Ba2YTaO6 (Fm-3m): calculated and measured properties

### Band gap
| source | value | notes |
|---|---|---|
| GW (G0W0@PBEsol) | 4.90 eV | calculated |
| r²SCAN+D3 | 4.02 eV | calculated |
| LAK | 4.12 eV | calculated |
| PBE0 | 5.75 eV | calculated |
| r²SCAN+D4 | 4.02 eV | calculated |
| HSE06@PBE | 5.16 eV | calculated |
| GW (G0W0@r²SCAN) | 5.53 eV | calculated |
| PBEsol | 3.41 eV | calculated |
| HSE06+D3 | 5.05 eV | calculated |
| PBE | 3.43 eV | calculated |
| HSE06 | 4.98 eV | calculated |
| r²SCAN, corrected for spin-orbit coupling | 3.93 eV | calculated |
| LDA | 3.36 eV | calculated |
| GW (G0W0@PBE) | 4.80 eV | calculated |
| experiment | 4.6 eV | powder, diffuse reflectance |

### Bulk modulus
| source | value | notes |
|---|---|---|
| PBEsol | 150.4 GPa | calculated |
| r2SCAN | 151 GPa | calculated |
| PET-MAD-S 1.6 (machine-learned potential) | 139.6 GPa | calculated |
| PET-OMAD-S (machine-learned potential) | 142.5 GPa | calculated |
| experiment | 157 GPa | powder, synchrotron X-ray diffraction in a diamond anvil cell |

### Static dielectric constant
| source | value | notes |
|---|---|---|
| PBE | 60.96 | calculated |
| experiment | 37.3 | ceramic, microwave frequency |

### Lattice constant a
| source | value | notes |
|---|---|---|
| BLYP | 8.598 Å | calculated |
| r2SCAN | 8.462 Å | calculated |
| r²SCAN+rVV10 | 8.433 Å | calculated |
| PBEsol | 8.415 Å | calculated |
| PBE | 8.511 Å | calculated |
| LDA | 8.341 Å | calculated |
| RPBE | 8.584 Å | calculated |
| B3LYP | 8.523 Å | calculated |
| r²SCAN0 | 8.419 Å | calculated |
| r²SCANh | 8.442 Å | calculated |
| PBE0 | 8.442 Å | calculated |
| HSE06 | 8.443 Å | calculated |
| revPBE | 8.564 Å | calculated |
| revPBE+D3 | 8.469 Å | calculated |
| experiment | 8.435 Å | diffraction |